First-principles data

Cd2SSe (space group P3m1) (at a pressure of 2 GPa) was studied in r2SCAN, where its mean atomic volume equals 26 Å^3/atom.
Within PBE+D3(BJ), Sb2Se3 (space group Pnma) (-0.5% uniaxial strain along [001]) is found to have a mean atomic volume of 26 Å^3/atom. In the lab, unstrained Sb2Se3 (Pnma) shows a volume of 26.92 Å³/atom (diffraction).